Simulation summary

Compound; Symmetry; Case; Method; Result; experimental value
WZ indium arsenide; -; (10-10)-oriented surface, film thickness 18.7 Å; DFT-PBEsol; calculated Eg 0.29 eV; InAs (wurtzite, P63mc): band gap = 0.48 eV (nanostructure, 10 K, polarized photocurrent spectroscopy)
rhombohedral RuNi; R-3m, no. 166; (11-20)-oriented surface, film thickness 7.9 Å; DFT-PBE; vacuum work function 4.53 eV; -